Calculated properties

## Ba2TiO4 (P21/c)
r2SCAN results
formation energy: -3.29 eV per atom
observed: formation enthalpy -3.321 eV per atom

## orthorhombic VAl (Cmmm)
r2SCAN results
formation energy: -0.31 eV per atom